| compound | symmetry | system | theory | remark | volume [Å³/atom] | observed |
|---|---|---|---|---|---|---|
| rhombohedral ordered Hg₀.₄Zn₀.₆S₀.₈Se₀.₂ | R3m, rhombohedral | - | DFT (LDA) | - | 21.5 | - |
| Zr2CO | R-3m | at 4 GPa | DFT (r2SCAN) | - | 12.4 | - |
| TaVIr2O8 | Immm | +1% biaxial strain in the (001) plane | hybrid DFT (HSE06) | - | 10.9 | - |
| Mo3N | P-6m2 | - | optB88-vdW | - | 13.3 | - |
| tetragonal CuGdOSe | P4/nmm, tetragonal | uniaxial strain ε = +0.75% along [100] | DFT (PBEsol) | - | 16.1 | - |
| hexagonal Ir₃Mo | P6₃/mmc, hexagonal | - | SevenNet-0 (machine-learned potential) | - | 14.8 | volume = 14.29 Å³/atom (diffraction) |
| cubic AuLaSn | F4̄3m, cubic | - | MS2 | - | 27.4 | - |
| monoclinic ordered Ba₀.₂Sr₀.₄Ca₀.₄Te | C2/m, monoclinic | - | MACE-MPA-0 (machine-learned potential) | - | 37.1 | - |
| tetragonal ordered Sn₀.₅Ge₃.₅C | I4̄m2, tetragonal | biaxial ε_∥ = +1%, (100) plane | GFN1-xTB (tight binding) | - | 20.1 | - |
| trigonal AgAl₃Ti₂ | P3m1, trigonal | - | MS-PBEl | - | 16.9 | - |
| CuC4N3 | Ima2 | - | r²SCAN+D3(BJ) | doubtful: it relaxed to a cell whose proportions differ from the given one's by over 8% | 13.6 | - |
| SrCaNi2Zn | Imm2 | - | hybrid DFT (HSE06) | - | 21.0 | - |